First-principles data

1. h-magnesium monoxide [P63/mmc, no. 194]: DFT-PBE ρ_calc 2.940 g/cm³, mean nearest-neighbour distance 2.033 Å, unit cell dimension a 3.522 Å, cell length c 4.237 Å, smallest separation between any magnesium atom and another atom 2.033 Å [observed: MgO (Fm-3m): density 3.58 g/cm³ (Irtran 5)]
2. Mo1 O5 Re1 [Cc, no. 9], biaxial ε_∥ = -2%, (100) plane: DFT-PBE DOS within ~0.4 eV of E_F 0.368 states/eV per atom, strain energy per atom 8.775 meV/atom, mean in-plane stress σ_∥ (positive = tensile) -5.558 GPa
3. ZrS2, sheet: DFT-HSE06 ionization energy 6.94 eV
4. Cr1 Mn1 O6 Ti2 [R3, no. 146]: vdW-DF2 net magnetic moment μ 0.70 Bohr magnetons per atom
5. ordered Ba0.5Sr0.5TiO3 [P4mm, no. 99], +2% (110) biaxial strain, out-of-plane dimension fixed: DFT-PBEsol strain energy per atom 9.484 meV/atom, mean in-plane stress σ_∥ (positive = tensile) 6.028 GPa
6. wurtzite indium monophosphide [P63mc, no. 186]: GW (G0W0@PBE) calculated band-gap energy 1.26 eV [observed: InP (P63mc): band gap 1.42 eV (nanostructure, 300 K, photoluminescence)]
7. Al1 Er2 Fe2 Si4 [Cmce, no. 64]: DFT-PBE unit cell dimension a 5.293 Å, unit cell dimension b 14.72 Å, cell length c 7.272 Å
8. cubic PbTiO3 [Pm-3m], at 10 GPa: DFT-PBEsol unit cell dimension a 3.857 Å, ρ_calc 8.771 g/cm³, mean nearest-neighbour distance 2.088 Å, shortest O–neighbor distance in the first coordination shell 1.929 Å, maximum first-shell bond length around oxygen 1.929 Å, volumetric change -4.601 % [observed: PbTiO3 (P4mm) at ambient pressure: density 7.72 g/cm³ (ceramic); PbTiO3 (cubic perovskite, Pm-3m) at ambient pressure: a = 3.964 Å (cubic phase)]
9. molybdenum(IV) selenide (MoSe2), isolated sheet: DFT-PBEsol (remark: without LO-TO splitting) highest optical phonon frequency at Γ 356 cm-1
10. Ag1 Cl6 Cs2 Y1 [Fm-3m, no. 225], +3% uniaxial deformation along [001]: DFT-PBEsol ρ_calc 3.754 g/cm³, mean nearest-neighbour distance 2.831 Å, shortest Cl–neighbor distance in the first coordination shell 2.603 Å, maximum first-shell bond length around chlorine 2.819 Å, mean transverse strain ε_trans -0.841 %
11. Br10 K3 O1 Re2 [I4/mmm, no. 139]: LAK net magnetic moment μ 0.19 Bohr magnetons per atom
12. PdAuSn8 [C222], -2.25% biaxial strain in the (001) plane, other dimensions held: rSCAN DOS within ~0.2 eV of E_F 0.337 states/eV per atom
13. ordered Ga0.5Al0.5Sb0.25As0.75 [Amm2, no. 38]: DFT-HSE06 calculated band-gap energy 1.16 eV
14. wurtzite magnesium telluride [P63mc, no. 186], under an applied pressure of 3 GPa: rSCAN volume 31.5 Å3/atom [observed: MgTe (P63mc) at ambient pressure: volume 33.00 Å³/atom (diffraction)]
15. Cs2 K3 Na1 O2 Te1 [P-4m2, no. 115]: DFT-r2SCAN ρ_calc 2.922 g/cm³, mean nearest-neighbour distance 2.717 Å, unit cell dimension a 5.686 Å, cell length c 9.944 Å, average distance from the Na site to its 2 nearest neighbors 2.169 Å
16. N3 Ta1 V1 W1 [Amm2, no. 38]: DFT-r2SCAN DOS within ~0.2 eV of E_F 0.414 states/eV per atom
17. nickel monogermanide (NiGe) [Pmmn, no. 59]: DFT-PBE ρ_calc 8.128 g/cm³, mean nearest-neighbour distance 2.377 Å, unit cell dimension a 3.283 Å, unit cell dimension b 3.369 Å, cell length c 4.852 Å, average distance from the Ge site to its 10 nearest neighbors 2.629 Å
18. GeBiSbTe4 [R3m], -2% biaxial strain in the (0001) plane: rev-vdW-DF2 volume 31.3 Å3/atom
19. ordered Mg0.2Cd0.8Te [Imm2, no. 44]: DFT-PBE calculated band-gap energy 0.88 eV
20. ordered Hf0.25Zr0.5Ti0.25O2 [C222, no. 21], biaxial ε_∥ = +1%, (001) plane: DFT-PBEsol volume 13.5 Å3/atom
21. Au3In [P-3m1]: DFT-PBEsol unit cell dimension a 3.118 Å, cell length c 8.775 Å, ρ_calc 15.86 g/cm³, mean nearest-neighbour distance 2.829 Å, smallest separation between any gold atom and another atom 2.820 Å
22. Nb2 Pd3 Se8 [Pbam, no. 55], -3.6% (010) biaxial strain, out-of-plane dimension fixed: DFT-PBE (remark: doubtful: the gap is so narrow that the bands may be inverted) electron band mass 0.40 m0
23. ordered Ga0.5Al0.5As0.5Sb0.5 [P3m1, no. 156], shear strain of +1.8% between the [1-100] and [0001] directions: DFT-PBEsol lowest zone-centre optic mode frequency (negative when imaginary) 45.54 cm-1
24. LiHgVF6 [P-31c]: PBE+U net magnetic moment μ 0.22 Bohr magnetons per atom